Calculated properties

In experiments on Sr3TeO6 (P-1), the volume is 14.36 Å³/atom (296 K, diffraction). Calculations on Sr₃TeO₆ (strontium orthotellurate) (P2₁/c) with r2SCAN meta-GGA yield a cell volume per atom of 14.9 Å3/atom.
With r2SCAN+rVV10, we obtain for In2ZrS3 (P21/m) a cell volume per atom of 24.5 Å3/atom.
Calculations on ZnMnWO₆ (P4₂nm) with r2SCAN+U yield a cell volume per atom of 10.4 Å3/atom.
With r2SCAN+U, we obtain for DyFe₃(BO₃)₄ (P3₁21) a cell volume per atom of 9.9 Å3/atom.
With r2SCAN+rVV10, we obtain for Cs₂AgLuBr₆ (Fm3̄m) a cell volume per atom of 33.9 Å3/atom.
Calculations on RhPd9Cu2 (P4/mmm) with r2SCAN meta-GGA yield a cell volume per atom of 14.4 Å3/atom.
With r2SCAN meta-GGA, we obtain for Y₅Sc₅Si₆ (Amm2) a cell volume per atom of 22.0 Å3/atom.
With r2SCAN meta-GGA, we obtain for Fr₂SiB₄O₉ (C2) a cell volume per atom of 14.7 Å3/atom.
With r2SCAN+rVV10, we obtain for Tl₂BaCaCl₆ (P2₁/c) a cell volume per atom of 31.1 Å3/atom.
Calculations on AlGeTe₃ (Cmc2₁) with r2SCAN+rVV10 yield a cell volume per atom of 30.1 Å3/atom.
With r2SCAN meta-GGA, we obtain for Cu5Al2 (Cccm) a cell volume per atom of 12.6 Å3/atom.
Calculations on Ga₂SnBr₆ (R3) with r2SCAN+rVV10 yield a cell volume per atom of 32.4 Å3/atom.
Calculations on BaCa₂Mg₂Ga₂ (R3̄m) with r2SCAN meta-GGA yield a cell volume per atom of 30.0 Å3/atom.
With r2SCAN+rVV10, we obtain for BeSc₆Br₁₀ (P1̄) a cell volume per atom of 25.8 Å3/atom.
Calculations on LaPtAg2 (Cmcm) with r2SCAN meta-GGA yield a cell volume per atom of 21.7 Å3/atom.
With r2SCAN+rVV10, we obtain for CsNaNpCl₆ (P3̄1c) a cell volume per atom of 35.6 Å3/atom.
Calculations on C₃₄H₃₅N₃O₂ (P1) with r2SCAN+rVV10 yield a cell volume per atom of 8.8 Å3/atom.
Calculations on Rh3InGa2 (P4/mmm) with r2SCAN meta-GGA yield a cell volume per atom of 14.5 Å3/atom.
With r2SCAN+rVV10, we obtain for Sb₂Se (P2₁/m) a cell volume per atom of 29.3 Å3/atom.
Calculations on Sc2HfGa2 (P4/mbm) with r2SCAN meta-GGA yield a cell volume per atom of 19.9 Å3/atom.
Calculations on Mn3Si4 (I4/mmm) with r2SCAN meta-GGA yield a cell volume per atom of 10.8 Å3/atom.
Calculations on C₁₂H₁₄B₂F₈N₂ (P2₁/c) with r2SCAN+rVV10 yield a cell volume per atom of 8.8 Å3/atom.
Calculations on IrO2H5Cl6 (C2/c) with r2SCAN+rVV10 yield a cell volume per atom of 15.7 Å3/atom.
Calculations on Na₂BaNpBr₈ (P2/m) with r2SCAN+rVV10 yield a cell volume per atom of 35.0 Å3/atom.